Simulation summary

Within LDA (VWN), 4H-tin(IV) sulfide is found to have a calculated Eg (direct) of 1.369 eV. In experiments on SnS2 (P-3m1), the smallest direct gap is 2.88 eV (optical measurement).
BaP₂S₈Ti (#147) ((0001)-plane biaxial strain: +4.5%) was studied in DFT-HSE06, where its calculated Eg (direct) equals 1.736 eV.
Within DSH, Cd₃MgS₂Se₂ (#160) ((0001)-plane biaxial strain: -1%) is found to have a calculated Eg (direct) of 1.583 eV.
Within DFT-HSE06, cesium hexafluorozirconate (Cs₂ZrF₆) (#164) (lattice parameters set to Cs₂TiF₆ values) is found to have a calculated Eg (direct) of 9.151 eV.
Within DFT-HSE06, K₂Mg₂S₄Sr (#12) is found to have a calculated Eg (direct) of 3.634 eV.
In2Ga2PAs3 (P3m1) (at 2 GPa) was studied in DFT-r2SCAN, where its calculated Eg (direct) equals 0.298 eV.
Within DFT-HSE06, Cd2SnS2Se (P3m1) (on the lattice of Pb2SnS2Se) (remark: doubtful: a control may not isolate what it is meant to, or may not be quite as described) is found to have a calculated Eg (direct) of 0.953 eV.
Au2MgSiO4 (C2/m) was studied in DFT-HSE06, where its calculated Eg (direct) equals 1.615 eV.
Within DFT-r2SCAN, S₄SnSr₂ (#11) is found to have a calculated Eg (direct) of 2.611 eV.
HfS₆Ti₂ (#148) was studied in optB88-vdW, where its calculated Eg (direct) equals 0.723 eV.
Within LC-ωPBE, K₂Pb₂S₃ (#12) is found to have a calculated Eg (direct) of 6.155 eV, an isotropic shear modulus μ (Hill approximation) of 9.65 GPa, an E_VRH of 24.35 GPa, a Poisson's ratio from the Hill-averaged bulk and shear moduli of 0.261, a polycrystalline longitudinal sound velocity of 2.630 km s⁻¹ and a S-wave velocity of the polycrystalline material of 1.495 km s⁻¹.
CaYNO (P4/mmm) was studied in DFT-HSE06, where its calculated Eg (direct) equals 1.764 eV.
Within evGW0@r2SCAN, AgCuMgSnTe₄ (#82) (uniaxially strained by -2% along [001]) is found to have a calculated Eg (direct) of 0.656 eV.
α-SnSe (Pnma) (+1.6% uniaxial strain along [100]) was studied in evGW@r2SCAN, where its calculated Eg (direct) equals 1.405 eV. As measured, unstrained SnSe (orthorhombic, Pnma) has a smallest direct gap of 1.2 eV (300 K).
Within DD-PBE0+SOC, Ca2LaTaO6 (P21/c) is found to have a calculated Eg (direct) of 6.294 eV.
rubidium niobate (RbNbO₃) (#160) (lattice parameters set to KNbO₃ values) was studied in r2SCANh, where its calculated Eg (direct) equals 4.019 eV.